First-principles data

DFT-PBEsol run on KO3Br (R3m), under +4.5% shear between [0001] and [11-20] finished: static εr = 6.9 [experiment: unstrained KO3Br (R3m): static permittivity = 7.3 (295 K, dielectric measurement at 2 MHz)]
DFT (LDA) run on fluorite-type NiSi2, biaxially strained by +1.5% in the (001) plane, cell otherwise fixed (remark: without LO-TO splitting) finished: highest-frequency Γ mode without LO–TO splitting = 327 cm⁻¹
PET-OMat-S (machine-learned potential) run on Ta2VC3 (C2/m), Immm ordering finished: mean atomic volume = 10.6 Å³ per atom
DFT-PBEsol run on Na2Be2O3 (P21/c) finished: mean atomic volume = 9.0 Å³ per atom